Simulation summary

Within DFT-PBEsol, BaFe4O7 in P63/m (remark: not the ground state; doubtful) is found to have an atomic volume of 12.1 A^3/atom. In the lab, it shows a volume of 13.27 Å³/atom (diffraction).

monoclinic Ag1 Au1 C4 N4 in P2/c was studied in PET-OMAD-S (machine-learned potential) (remark: doubtful: it relaxed to a cell whose proportions differ from the given one's by over 8%), where its atomic volume equals 19.3 A^3/atom.

Within DFT-r2SCAN, cubic In1 Pd1 in Pm-3m (+1.5% equibiaxial strain in (111)) is found to have an atomic volume of 17.8 A^3/atom.

Within SevenNet-0 (machine-learned potential), hexagonal In1 Ni3 in P6<sub>3</sub>/mmc (P = 16 GPa) is found to have an atomic volume of 12.0 A^3/atom.

Within DFT-r2SCAN, hexagonal Se1 V1 in P6<sub>3</sub>/mmc (remark: not the ground state) is found to have an atomic volume of 19.3 A^3/atom. When it is measured, the volume is 16.59 Å³/atom (diffraction).

Within GFN1-xTB (tight binding), InGa4PAs4 in R3m is found to have an atomic volume of 23.9 A^3/atom.

Within r²SCAN+rVV10, tetragonal Al1 C1 Fe1 Sc2 in P4/mmm (P = 9 GPa) is found to have an atomic volume of 14.1 A^3/atom.

Within BEEF-vdW, tetragonal La2 Mg1 in I4/mmm (P = 1.5 GPa) is found to have an atomic volume of 32.0 A^3/atom.

Within optB88-vdW, monoclinic Hf2 Te6 V1 in C2/m is found to have an atomic volume of 30.6 A^3/atom.

In8N4P2SbAs in Cm was studied in DFT-PBEsol, where its atomic volume equals 21.2 A^3/atom.

Within DFT-HSE06, trigonal Al3 Ga3 N2 P4 in P3m1 (-2.4% equibiaxial strain in (11-20)) is found to have an atomic volume of 16.4 A^3/atom.

tetragonal Mn6 N2 Sn1 Zn1 in P4/mmm was studied in DFT (LDA), where its atomic volume equals 10.4 A^3/atom.

monoclinic Al1 As3 Ga1 In4 N3 in Cm was studied in DFT-PBEsol, where its atomic volume equals 19.4 A^3/atom.

Within DFT-r2SCAN, monoclinic Ag2 Li1 Se4 Ta1 in C2 is found to have an atomic volume of 27.1 A^3/atom.

monoclinic Co1 Fe4 Pt3 in C2/m was studied in DFT-r2SCAN, where its atomic volume equals 13.4 A^3/atom.

WMoSi3C5 in R3m (-4.5% biaxial strain in the (0001) plane) was studied in MACE-MPA-0 (machine-learned potential), where its atomic volume equals 10.7 A^3/atom.

cubic Co4 Hf1 In4 Ni4 Zr3 in P-43m was studied in MACE-MPA-0 (machine-learned potential), where its atomic volume equals 15.6 A^3/atom.

Within PBEsol+D3(BJ), Na3SbS4 in I-43m is found to have an atomic volume of 20.8 A^3/atom. In the lab, Na3SbS4 (P-421c) shows a volume of 23.39 Å³/atom (diffraction).

Within PET-OMat-S (machine-learned potential), trigonal Au2 Cu1 In2 Ni1 in P3m1 is found to have an atomic volume of 17.1 A^3/atom.

Within MACE-MPA-0+D3(BJ) (machine-learned potential), tetragonal Al1 K1 Te2 in P4<sub>2</sub>/m (-1.5% equibiaxial strain in (001)) is found to have an atomic volume of 44.1 A^3/atom.

Within DFT-r2SCAN, cubic Mg1 Mn1 Nb6 in Pm-3 (ε_[111] = -0.8%, uniaxial) is found to have an atomic volume of 17.1 A^3/atom.

Within SevenNet-0 (machine-learned potential), rhombohedral C1 Cr2 Zn1 in R-3m is found to have an atomic volume of 11.8 A^3/atom.

monoclinic C1 Nb1 O8 Rb3 in Cm was studied in DFT-r2SCAN, where its atomic volume equals 17.4 A^3/atom.

Within DFT-r2SCAN, Fe7Ge in I4/mmm is found to have an atomic volume of 12.1 A^3/atom.

Within DFT-PBEsol, orthorhombic Pd1 Pt1 V1 in Pmmn is found to have an atomic volume of 14.0 A^3/atom.

NaMg2AlSeS3 in Cm (-2% biaxial strain in the (010) plane) was studied in DFT-PBEsol, where its atomic volume equals 22.9 A^3/atom.

Within r²SCAN+D3(BJ), Ti4Se7Te in P3m1 is found to have an atomic volume of 22.5 A^3/atom.

rhombohedral Cl6 Ga1 Ru1 in R-3 was studied in DFT-HSE06, where its atomic volume equals 21.0 A^3/atom.

LuTaSe4 in P2/c was studied in MACE-MPA-0 (machine-learned potential), where its atomic volume equals 24.4 A^3/atom.

HP1-SiS<sub>2</sub> in P2<sub>1</sub>/c (ε_[001] = -1.2%, uniaxial) was studied in MACE-MPA-0+D3(BJ) (machine-learned potential), where its atomic volume equals 23.1 A^3/atom. Measurements on unstrained SiS2 (I-42d) find a volume of 21.34 Å³/atom (diffraction).

Within DFT-PBEsol, tetragonal Co1 Te1 in I-4m2 is found to have an atomic volume of 21.7 A^3/atom.

NpP in Fm-3m was studied in DFT-HSE06, where its atomic volume equals 22.6 A^3/atom.